Calculated properties

- rock-salt BaS (Fm-3m): AM05 (remark: without LO-TO splitting) top optical phonon 144 cm-1; vs experiment: highest zone-centre phonon 150 cm⁻¹ (infrared reflection TO mode)
- AuCdSb (F-43m): PBEsol (remark: without LO-TO splitting) top optical phonon 114 cm-1
- ZnSnN2 (P3m1), on the lattice of ZnGeN2: PET-OMat-S (machine-learned potential) (remark: without LO-TO splitting) top optical phonon 704 cm-1
- Pb₂TaSnO₆ (P4/mmm): SevenNet-l3i5 (machine-learned potential) (remark: without LO-TO splitting) top optical phonon 562 cm-1
- diamond cubic Si (Fd-3m): PET-MAD-S 1.6 (machine-learned potential) (remark: without LO-TO splitting) top optical phonon 510 cm-1; vs experiment: highest zone-centre phonon 520 cm⁻¹ (Raman scattering)
- CaBe₂CS (P3m1), +3.6% biaxial strain in the (0001) plane, other dimensions held: PBE (remark: without LO-TO splitting) top optical phonon 833 cm-1
- Ba₂FeTaO₆ (P4/mmm): PET-OMat-S (machine-learned potential) (remark: without LO-TO splitting) top optical phonon 689 cm-1
- zircon-type LuPO₄: PBE (remark: without LO-TO splitting) top optical phonon 1020 cm-1; vs experiment: highest zone-centre phonon 1067 cm⁻¹ (295 K, micro-Raman)
- CuPt-type InGaP₂, -0.75% biaxial strain in the (0001) plane: PBE (remark: without LO-TO splitting) top optical phonon 341 cm-1; vs experiment: unstrained InGaP2 (alloy, F-43m): highest zone-centre phonon 372 cm⁻¹ (infrared transmission)
- WSSe, isolated sheet, -0.75% biaxial strain in its plane: GFN1-xTB (tight binding) (remark: without LO-TO splitting) top optical phonon 426 cm-1
- L10 NiFe (P4/mmm), +1% biaxial strain in the (001) plane: PBE (remark: without LO-TO splitting) top optical phonon 284 cm-1
- O3-NaCrO₂ (R-3m): MACE-MPA-0+D3(BJ) (machine-learned potential) (remark: not the ground state; without LO-TO splitting) top optical phonon 513 cm-1
- Ba₂RuTiO₆ (P4/mmm): SevenNet-l3i5 (machine-learned potential) (remark: without LO-TO splitting) top optical phonon 587 cm-1
- InScS₃ (P6₃/mmc): SevenNet-0 (machine-learned potential) (remark: without LO-TO splitting) top optical phonon 335 cm-1
- SbAlP2 (R3m): PET-MAD-S 1.6 (machine-learned potential) (remark: without LO-TO splitting) top optical phonon 503 cm-1
- CsPbBr2Cl (P4/mmm), -2% biaxial strain in the (110) plane: LDA (remark: without LO-TO splitting) top optical phonon 187 cm-1